DFT results

Task: estimate the r2SCAN result for VNiSi in Pnma.
Answer: θD from elastic constants 576.6 K

Task: estimate the r2SCAN result for dichromium phosphide (Cr2P) in Fm-3m (remark: doubtful).
Answer: θD from elastic constants 501.1 K

Q: What does PET-MAD-S 1.6 (machine-learned potential) give for Ge2Si7C3 in Cm?
A: The θD from elastic constants is 652.9 K.

Task: estimate the PBEsol result for BaSrCdLaTe4 in P2/m.
Answer: θD from elastic constants 175.7 K

Experimentally, FeSi (P213) has a Debye temperature of 680 K (single crystal, from elastic constants, from measured low-temperature elastic constants).
Q: What does PBEsol give for CsCl-type iron monosilicide?
A: The θD from elastic constants is 653.7 K.

Q: What does SevenNet-l3i5 (machine-learned potential) give for Pt5Cu in Amm2?
A: The θD from elastic constants is 202.3 K.

Q: What does PBEsol give for LuInSe2 in R-3m?
A: The θD from elastic constants is 215.3 K.

Q: What does r2SCAN give for MnFe3B4 in Pmm2 (remark: doubtful)?
A: The θD from elastic constants is 846.2 K.

Q: What does r2SCAN give for YAuGa in C2/m?
A: The θD from elastic constants is 281.6 K.

Task: estimate the PBEsol result for GaAl2Sb3 in P3m1.
Answer: θD from elastic constants 271.9 K

Task: estimate the PBEsol result for BaCa3S4 in Cmmm.
Answer: θD from elastic constants 373.7 K

Q: What does PBEsol give for Ta3Co in Cmcm?
A: The θD from elastic constants is 248.4 K.

Task: estimate the LDA result for NiAs-type titanium(II) sulfide.
Answer: θD from elastic constants 658.6 K

Task: estimate the MACE-MPA-0 (machine-learned potential) result for Sn7Si2C3 in Cm.
Answer: θD from elastic constants 255.8 K

Task: estimate the rSCAN result for WMn2Ge in P4/mmm.
Answer: θD from elastic constants 427.5 K

Task: estimate the r2SCAN result for SrNi2Ga5 in Immm.
Answer: θD from elastic constants 355.6 K